First-principles data

Within PBEsol, Sb₂AlFeO₆ [Pmm2, No. 25] (remark: not the ground state) is found to have an atomic volume of 12.1 A^3/atom.
Within PBE, KScNb₂O₆ [P4/mmm, No. 123] is found to have an atomic volume of 12.8 A^3/atom.
CuLuF₄ [Cmmm, No. 65] (at 1 GPa) was studied in CHGNet 0.3.0 (machine-learned potential), where its atomic volume equals 15.3 A^3/atom.
TaZrSi₂ [R3̄m, No. 166] (-2% biaxial strain in the (0001) plane) was studied in PBEsol, where its atomic volume equals 17.5 A^3/atom.
Sr2OCl2 [Cmmm] was studied in SevenNet-0+D3(BJ) (machine-learned potential), where its atomic volume equals 23.7 A^3/atom.
Sr3HfTi2O9 [P-3m1] (-3% biaxial strain in the (0001) plane) was studied in MACE-MPA-0 (machine-learned potential), where its atomic volume equals 12.4 A^3/atom.
GeSiN2O [Cc] was studied in SevenNet-0+D3(BJ) (machine-learned potential), where its atomic volume equals 12.8 A^3/atom.
Al2PAs [Cm] (at 3 GPa) was studied in PBEsol, where its atomic volume equals 21.0 A^3/atom.
Ti7CoSi8 [Pm] was studied in MACE-MPA-0 (machine-learned potential), where its atomic volume equals 14.3 A^3/atom.
Within MACE-MPA-0+D3(BJ) (machine-learned potential), BiSbTe₃ [P3m1, No. 156] is found to have an atomic volume of 32.7 A^3/atom.
P₂Se₅ (phosphorus pentaselenide) [Fdd2, No. 43] was studied in PBEsol, where its atomic volume equals 28.4 A^3/atom. In experiments on P2Se5 (P21/c), the volume is 26.97 Å³/atom (295 K, diffraction).
Within SevenNet-l3i5 (machine-learned potential), ZrMoO₅ [I4mm, No. 107] (at 12 GPa) is found to have an atomic volume of 15.8 A^3/atom.
Within MACE-MPA-0 (machine-learned potential), baddeleyite-type TaNO is found to have an atomic volume of 10.9 A^3/atom. Measurements on it find a volume of 10.66 Å³/atom (diffraction).
CoPdCuIn [F4̄3m, No. 216] was studied in PET-OMat-S (machine-learned potential), where its atomic volume equals 14.6 A^3/atom.
Within r²SCAN, TaP [I41md] (-3% uniaxial strain along [100]) is found to have an atomic volume of 15.6 A^3/atom.
ordered Ta₀.₅Nb₀.₅C [P6̄m2, No. 187] was studied in MACE-MPA-0 (machine-learned potential), where its atomic volume equals 11.7 A^3/atom.
Within PBE, ordered ZnS₀.₅Se₀.₅ [P4̄m2, No. 115] (+2% biaxial strain in the (001) plane) is found to have an atomic volume of 22.2 A^3/atom.
bcc potassium was studied in AM05, where its atomic volume equals 63.8 A^3/atom. As measured, it has a volume of 71.77 Å³/atom (66 K, diffraction).
Within PBEsol, Sc4AlInN6 [C2/m] (-0.5% uniaxial strain along [010]) is found to have an atomic volume of 10.9 A^3/atom.
ordered In₀.₅Ga₀.₅AlO₃ [R3, No. 146] (-2.4% biaxial strain in the (10-10) plane) was studied in LDA, where its atomic volume equals 9.3 A^3/atom.
ScAl₃C₃ [P6₃/mmc, No. 194] was studied in r²SCAN, where its atomic volume equals 11.6 A^3/atom. As measured, ScAl3C3 (P63/mmc) has a volume of 11.68 Å³/atom (diffraction).
SiO₂ (silica) [Pccn, No. 56] (+3% biaxial strain in the (100) plane) was studied in PBEsol, where its atomic volume equals 14.4 A^3/atom. When unstrained SiO2 (P3221) is measured, the volume is 12.57 Å³/atom (diffraction).
Within MACE-MPA-0+D3(BJ) (machine-learned potential), WMo₂S₆ [Cm, No. 8] (-1.5% uniaxial strain along [010]) is found to have an atomic volume of 17.5 A^3/atom.
Within PBE, Mo₂Ru₃ [R3̄m, No. 166] (-2% biaxial strain in the (10-10) plane) is found to have an atomic volume of 14.3 A^3/atom.